First-principles data

## orthorhombic MoCo2Zn2 (Cmmm)
r2SCAN meta-GGA results
theoretical E_gap: 0.00 eV

## Ti8NbBi2 (C2/m)
r2SCAN meta-GGA results
plasma frequency ω_p: 1.12 eV
rms electron group velocity at E_F: 1.49 ×10⁵ m/s
ρ_0 × λ: 61.7 ×10⁻¹⁶ Ω m²
lowest plasma frequency ω_p: 0.71 eV
max. plasma freq.: 1.31 eV
resistivity–mean free path product along the best axis: 47.0 ×10⁻¹⁶ Ω m²

## tetragonal Cs2AmCl6 (I4/mmm)
r²SCAN+rVV10 shifted to the HSE06 gap results
theoretical absorption onset relative to the band gap: 0.20 eV
direct absorption edge (α = 10 μm⁻¹): 1.92 eV
direct-transition absorption coefficient α(589 nm): 9.7 per μm
ideal solar cell efficiency for a 0.5 μm thick absorber with direct absorption only: 19.0 %

## hexagonal LuCuSn (P63mc)
r2SCAN meta-GGA results
elastic shear modulus: 61.2 GPa
modulus of elasticity in tension: 149 GPa
Poisson's ratio: 0.22
mass per unit volume: 9.69 g/cm^3
B: 87.8 GPa
A^U: 0.14

## La2Ag2In (Cmmm)
r2SCAN meta-GGA results
lanthanum 5d occupation number per atom: 2.2
mean energy of the filled lanthanum 5d states measured from the Fermi level: -1.94 eV
lanthanum 4f occupation number per atom: 0.2
mean energy of the filled lanthanum 4f states measured from the Fermi level: -1.40 eV
silver 4d occupation number per atom: 9.7
mean energy of the filled silver 4d states measured from the Fermi level: -5.20 eV

## monoclinic FrFeSe2 (C2/c)
r²SCAN+rVV10 results
hole band mass in a direction inclined at 11° to [001]: 0.67 m_e
hole effective mass along the b axis: 1.2 m_e
m_h at 11° to the (100) plane normal: 4.0 m_e

## HfIr3Ga2 (P4/mmm)
r2SCAN meta-GGA results
absolute value of the nuclear quadrupole coupling constant of gallium: 4.42 MHz
highest nuclear quadrupole resonance frequency of gallium: 2.21 MHz

## tetragonal TiNiRhSn (I-4m2)
r2SCAN meta-GGA results
bare intraband plasma frequency ħω_p: 1.57 eV
lowest of the three principal unscreened plasma energies: 1.18 eV
lowest plasmon frequency: 16.89 eV
total solar absorptance of an opaque surface: 46 %
T_vis of a 10 nm film: 20 %
energy width ΔE of the hyperbolic window: 0.00 eV

## hexagonal strontium hexaferrite (P63/mmc)
r²SCAN+U results
bulk modulus: 183 GPa

## trigonal Nb3Fe8Ga (P3m1)
r2SCAN meta-GGA results
mean Bader atomic volume of niobium: 14.7 Å^3
mean Bader atomic volume of iron: 12.7 Å^3
mean Bader atomic volume of gallium: 14.8 Å^3

## tetragonal ZrTiAuIn (P4mm)
r2SCAN meta-GGA results
Zr 4d partial density of states at the Fermi level per eV per Zr atom: 1.23
Ti 3d partial density of states at the Fermi level per eV per Ti atom: 1.15
Au 5d partial density of states at the Fermi level per eV per Au atom: 0.13
In 5s partial density of states at the Fermi level per eV per In atom: 0.021
In 5p partial density of states at the Fermi level per eV per In atom: 0.19

## triclinic Sr6Cr2RuO12 (P-1)
r²SCAN+U results
hole band mass in a direction inclined at 10° to [001]: 2.0 m_e
hole effective mass at 10° from the normal to the ac plane: 3.7 m_e
m_h at 6° to the (100) plane normal: 7.9 m_e

## orthorhombic Zr3CBi (Cmcm)
r2SCAN meta-GGA results
average QTAIM charge of Zr: 1.29 e
average QTAIM charge of C: -2.27 e
average QTAIM charge of Bi: -1.59 e

## tetragonal sodium carbide (I41/acd)
r2SCAN meta-GGA results
cell volume per atom: 17.7 Å^3/atom
experiment: volume = 18.29 Å³/atom (diffraction)

## itsiite (Ba2CaSi4B2O14)
HSE06 hybrid DFT results
theoretical E_gap: 6.68 eV

## MnPd2Cu (I4/mmm)
r2SCAN meta-GGA results
theoretical E_gap: 0.00 eV

## Pd3Pt3Cu2 (Pmmm)
r2SCAN meta-GGA results
mean imaginary part of the interband dielectric function from 800 to 2500 nm: 49

## Ti3Fe (Immm)
r2SCAN meta-GGA results
cell volume per atom: 15.1 Å^3/atom

## cubic YbCu3Fe4O12 (Im-3)
r²SCAN+U results
net magnetization: 0.058 T
P(E_F): -59 %

## monoclinic RbBa2CrBr8 (P2/m)
r²SCAN+U+rVV10 results
average spin moment per Cr atom including induced moments: 3 μB

## Ag2ClF2 (Fddd)
r2SCAN meta-GGA results
electron effective mass m_n* (density of states): 3.7 m_e
effective conduction band density of states (300 K): 1.7e+20 cm⁻³
separation between the lowest conduction band and the next one of the same spin: 0.00 eV
hole effective mass m_p*: 2.6 m_e
m*_DOS,h: 4.0 m_e
effective DOS N_v (T = 300 K): 2e+20 cm⁻³

## monoclinic PtZnGa (Cm)
r2SCAN meta-GGA results
platinum 5d occupation number per atom: 9.1
mean energy of the filled platinum 5d states measured from the Fermi level: -3.72 eV
zinc 3d occupation number per atom: 10
mean energy of the filled zinc 3d states measured from the Fermi level: -7.38 eV
gallium 4s occupation number per atom: 1.4
mean energy of the filled gallium 4s states measured from the Fermi level: -6.66 eV

## tetragonal La2RuGa2Ge4 (I4/mmm)
r2SCAN meta-GGA results
E_form: -0.57 eV/atom

## monoclinic Ca5YTe6 (C2/m)
r²SCAN+rVV10 results
electronic DOS at the Fermi energy: 0.24 per eV per atom